Computed values

| formula | symmetry | system | theory | result | measured |
|---|---|---|---|---|---|
| PbFCl-type LaSF | - | - | GGA-PBEsol | lattice constant a 4.001 Å; lattice constant c 6.899 Å; density 5.711 g/cm³; mean distance to the nearest neighbour 2.668 Å; mean distance from La to its 4 nearest neighbours 2.555 Å | a = 4.042 Å (powder X-ray diffraction), density 5.581 g/cm³ (tetragonal PbFCl type, X-ray density) |
| monoclinic Ca3Hf2TaN6 | C2/m | substitutional tin on the hafnium site (Sn(Hf)), 1 in 6 | r²SCAN | lattice constant a 14.53 Å; lattice constant b 3.242 Å; lattice constant c 6.707 Å; mean distance from the doped site to its 6 nearest neighbours 2.260 Å; change in volume per atom 0.345 % | - |
| orthorhombic W2Mo2Ir3Pt | Pmm2 | - | r²SCAN | lattice constant a 4.449 Å; lattice constant b 5.513 Å; lattice constant c 4.854 Å | - |
| tetragonal BaPtGaSn2 | I4mm | substitutional antimony on the tin site (Sb(Sn)), 25% Sb | r²SCAN | lattice constant a 4.800 Å; lattice constant c 10.96 Å; mean distance from the doped site to its 4 nearest neighbours 2.852 Å; change in volume per atom 0.064 % | - |
| tetragonal SrCaIr2Si2 | P4mm | substitutional cobalt on the iridium site (Co(Ir)), 1 in 8 | r²SCAN | lattice constant a 4.068 Å; lattice constant c 8.009 Å; mean distance from the doped site to its 4 nearest neighbours 2.328 Å; change in volume per atom -0.055 % | - |
| trigonal Ba2Rh | P-3m1 | - | r²SCAN | lattice constant a 4.505 Å; lattice constant c 7.451 Å | - |
| monoclinic Pb4SSe2Te | P2/m | - | r²SCAN | lattice constant a 7.620 Å; lattice constant b 4.400 Å; lattice constant c 7.626 Å | - |
| Co2AlSi | Fm-3m | - | r²SCAN | lattice constant a 5.569 Å | - |
| orthorhombic VCrB2 | Amm2 | - | r²SCAN | lattice constant a 2.926 Å; lattice constant b 2.971 Å; lattice constant c 7.892 Å | - |
| tetragonal Zr4MnRh3 | P4/mmm | - | r²SCAN | lattice constant a 3.274 Å; lattice constant c 12.86 Å | - |
| Heusler ScNi2Al | - | substitutional cobalt on the nickel site (Co(Ni)), 1 in 16 | r²SCAN | lattice constant a 6.003 Å; mean distance from the doped site to its 8 nearest neighbours 2.588 Å; change in volume per atom -0.239 % | - |
| tetragonal B5N4P | I-4m2 | substitutional carbon on the nitrogen site (C(N)) (site 2 of 2), 12.5% C | r²SCAN | lattice constant a 2.665 Å; lattice constant c 19.61 Å; mean distance from the doped site to its 4 nearest neighbours 1.587 Å; change in volume per atom 0.730 % | - |